First-principles data

[PBE+D3] cristobalite-like boron orthophosphate (remark: doubtful): orientationally averaged effective hole mass (harmonic average) = 3.705 m_0
[GGA-PBEsol] TiHf2NbC4 (C2/m), +1.6% biaxial strain in the (100) plane: electronic density of states near the Fermi level (within about 0.2 eV) = 0.244 states/eV per atom, energy difference ΔE with respect to the unstrained lattice = 10.17 meV/atom, average in-plane stress (σxx + σyy)/2 (tensile > 0) = 8.753 GPa
[DFT-LDA] orthorhombic germanium(II) fluoride (GeF2) (P212121) (remark: doubtful: it includes the strain energy of another functional's geometry): formation enthalpy = -2.22 eV atom⁻¹; vs measured: formation enthalpy -157.3 kcal/mol (single crystal, 298 K, fluorine bomb calorimetry)
[ADP (force field)] columbium (Nb), 5 GPa: atomic volume = 17.3 Å3/atom; vs measured: Nb (Im-3m) at ambient pressure: volume 18.07 Å³/atom (diffraction)
[RPBE] monoclinic Ru2NbVN4 (Cm): electronic density of states near the Fermi level (within about 0.2 eV) = 0.524 states/eV per atom
[GGA-PBE] GeTe, sheet: electron affinity = 3.38 eV
[GGA-PBE] cubic Mo6PtAl (Pm-3), -1% uniaxial strain parallel to [001] (remark: doubtful): electronic density of states near the Fermi level (within about 0.2 eV) = 0.610 states/eV per atom
[GGA-PBEsol] rhombohedral ScInO3 (R3c): atomic volume = 12.2 Å3/atom
[MACE-MPA-0 (machine-learned potential)] orthorhombic AgAlZr2O6 (Pmm2), 5 GPa: atomic volume = 13.2 Å3/atom
[GGA-PBEsol] stannite-type copper cadmium tin selenide, -0.8% (001) biaxial strain: energy difference ΔE with respect to the unstrained lattice = 0.600 meV/atom, average in-plane stress (σxx + σyy)/2 (tensile > 0) = -0.507 GPa
[EAM (force field)] W4Mo3 (Fmm2): atomic volume = 15.8 Å3/atom
[WC] Cs5Sr2As3 (I4/mmm), -0.75% biaxial strain in the (100) plane: atomic volume = 39.0 Å3/atom
[MACE-MPA-0 (machine-learned potential)] orthorhombic RhIr3O8 (Cmmm), sheared by +1.12% between the [001] and [010] axes: energy difference ΔE with respect to the unstrained lattice = 0.411 meV/atom, shear stress σs = 1.063 GPa
[PBE+D3(BJ)] WMo3S5Se3 (Cm), -0.75% biaxial strain in the (100) plane: energy difference ΔE with respect to the unstrained lattice = 1.692 meV/atom, average in-plane stress (σxx + σyy)/2 (tensile > 0) = -2.010 GPa
[GGA-PBEsol] tetragonal ordered Hf0.5Ti0.5CO4 (I-4m2), 1.5 GPa: atomic volume = 8.7 Å3/atom
[DFT-LDA] monoclinic ordered GeS0.5Te0.25Se0.25 (Pm): theoretical band gap = 0.68 eV